Computed values

Crystal, Symmetry, Case, experiment, Functional, Remark, Result
orthorhombic ScNbO4, #31, -, "ScNbO4 (monoclinic wolframite-type, P2/c): band gap = 4.8 eV (powder, UV-vis diffuse reflectance)", HSE, -, "calculated direct gap E_g,dir 3.902 eV"
rhombohedral Zn2HfSnO6, #146, (10-10) in-plane biaxial strain of -1.6%, -, GGA-PBE, -, "calculated direct gap E_g,dir 2.583 eV"
monoclinic ordered Rb0.5Na0.5HO, #6, "-3% uniaxial deformation along [001], cell otherwise fixed", -, GGA-PBEsol, without LO-TO splitting, highest Γ-point phonon frequency 3714 cm-1
Pt2PdNiSi4, Pm, -, -, GGA-PBE, -, volume per atom 14.6 Å^3/atom
cubic ordered BaZr0.5Ti0.5O3, #225, "-1.5% uniaxial deformation along [110], cell otherwise fixed", -, LDA, doubtful, hole conductivity effective mass (directional harmonic mean) 1.153 mₑ
HfTa3O8, Pmmm, -4.5% uniaxial strain along [010], -, GGA-PBEsol, -, distance from oxygen to the furthest atom in its first coordination sphere 2.095 angstrom; mean ε_trans 1.284 %
monoclinic Nb3AsP2, #9, -, -, PET-OMat-S (machine-learned potential), -, incompressibility 175 GPa
rhombohedral ordered In0.5GaAl0.5O3, #146, -, -, GGA-PBEsol, without LO-TO splitting, highest Γ-point phonon frequency 662 cm-1
hexagonal BaAlSn, #187, -, -, r²SCAN, -, volume per atom 32.5 Å^3/atom
rhombohedral ordered Sc0.8Al0.2N, #166, +1.2% uniaxial deformation along [0001], -, GGA-PBEsol, -, strain energy E_s 1.958 meV atom⁻¹; stress along the uniaxial loading direction (positive for tension) 5.153 GPa
orthorhombic Ta2TiMoS8, #25, (010) in-plane biaxial strain of +0.5%, -, r²SCAN+D3(BJ), -, D(E) averaged from about 0.4 eV below to about 0.4 eV above E_F 0.565 states/eV per atom; strain energy E_s 0.635 meV atom⁻¹; mean in-plane stress (negative in compression) 1.258 GPa
rhombohedral NaMoO2, #166, (0001) in-plane biaxial strain of -1.2%, -, GGA-PBE, -, volume per atom 10.4 Å^3/atom
1T-SnSSe, -, -, "SnSSe (alloy, P-3m1): band gap = 1.59 eV (nanostructure, diffuse reflectance)", PBE+D3, -, calculated band gap E_g 0.59 eV
monoclinic LaYSc2O6, #6, -, -, GGA-PBE, -, formation energy per atom -3.43 eV per atom
rhombohedral NaInO2, #166, -, -, GGA-PBE, -, lowest zone-centre optic mode frequency (negative when imaginary) -112.6 cm-1
tetragonal Cd3SnTe4, #123, -, -, r²SCAN, -, volume per atom 29.1 Å^3/atom
BaSrCoO3, Imm2, at 3 GPa, -, GGA-PBEsol, -, total magnetic moment per atom 0.20 μB per atom
KNbCl6, P21, -, -, PBE0, -, calculated band gap E_g 4.04 eV
ZrHf3O8, Cmmm, +3.6% shear strain between [001] and [100], -, GGA-PBE, -, calculated band gap E_g 3.70 eV
monoclinic ordered Si0.5Ge0.5, #6, -, -, HSE06@PBE, -, "calculated direct gap E_g,dir 1.094 eV"
θ-TaN, #187, -, volume = 10.78 Å³/atom (diffraction), PET-OMAD-S (machine-learned potential), -, volume per atom 10.6 Å^3/atom
tetragonal KBa4Bi3O, #140, at the lattice parameters of KBa4Sb3O, -, HSEsol, -, "calculated direct gap E_g,dir 1.449 eV"
MgCd4ZnS6, P3m1, -1.2% biaxial strain in the (10-10) plane, -, GLLB-SC, -, electron band mass 0.21 mₑ
orthorhombic Hf2TiTaSi4, #25, -, -, r²SCAN, -, D(E) averaged from about 0.2 eV below to about 0.2 eV above E_F 0.508 states/eV per atom